{"compound": "GeSiN2O", "space_group": "Cm", "system": "+0.5% biaxial strain in the (001) plane", "method": "DFT (LDA)", "calculated band gap [eV]": 3.67}
{"compound": "ordered AgGaSe0.5S0.5Te", "space_group": "P1", "method": "LDA+SOC", "calculated band gap [eV]": 0.16}
{"compound": "ordered GaAs0.2Sb0.8", "space_group": "Cm", "expt.": "GaAs0.2Sb0.8 (alloy, F-43m): band gap 0.68 eV (polycrystal, 300 K, optical)", "method": "PBEsol+D3(BJ)", "calculated band gap [eV]": 0.00}
{"compound": "33R-carborundum", "system": "+3% biaxial strain in the (0001) plane", "expt.": "unstrained SiC (33R, R3m): band gap 3.0 eV (4.2 K)", "method": "DFT-HSE06", "calculated band gap [eV]": 2.70}
{"compound": "Sc2NbVO7", "space_group": "Cm", "method": "HLE17", "calculated band gap [eV]": 1.65}
{"compound": "RuN2", "space_group": "Pnnm", "system": "+4.5% uniaxial strain along [001]", "method": "PBEsol+DMFT", "calculated band gap [eV]": 0.00}
{"compound": "BaBi2ZrO6", "space_group": "R-3", "system": "at 3 GPa", "method": "WC", "calculated band gap [eV]": 2.20}
{"compound": "ordered SnSe0.5S1.5", "space_group": "R-3m", "method": "DFT-HSE06", "calculated band gap [eV]": 1.65}
{"compound": "MgHg5Se4Te2", "space_group": "P3m1", "system": "+2% biaxial strain in the (0001) plane", "method": "LC-ωPBE", "calculated band gap [eV]": 4.19}
{"compound": "LiAg3I4", "space_group": "I-42m", "system": "+1% biaxial strain in the (001) plane", "method": "DFT-HSE06", "calculated band gap [eV]": 3.06}
{"compound": "Cu2ZnI4", "space_group": "I-42m", "expt.": "Cu2ZnI4 (I-42m): band gap 3.1 eV (film, optical absorption)", "method": "DSH", "calculated band gap [eV]": 4.22}
{"compound": "ordered ZnSn0.5Si0.5O3", "space_group": "R3", "method": "GW (G0W0@PBEsol)", "calculated band gap [eV]": 4.33}
{"compound": "Sn3Ge3Si2", "space_group": "R3m", "method": "rSCAN", "calculated band gap [eV]": 0.00}
{"compound": "BaCrSO", "space_group": "P2_1/m", "method": "DFT-r2SCAN", "remark": "doubtful: so small a gap may close between the k-points", "calculated band gap [eV]": 0.05}
{"compound": "YCu4Al", "space_group": "F-43m", "system": "on the lattice of ScCu4Al", "method": "DFT-PBEsol", "calculated band gap [eV]": 0.00}
{"compound": "pyrite-type tin(IV) oxide", "system": "+1% uniaxial strain along [111]", "expt.": "unstrained SnO2 (phase not stated): band gap 3.6 eV (macroscopic bulk)", "method": "DFT-HSE06", "calculated band gap [eV]": 2.60}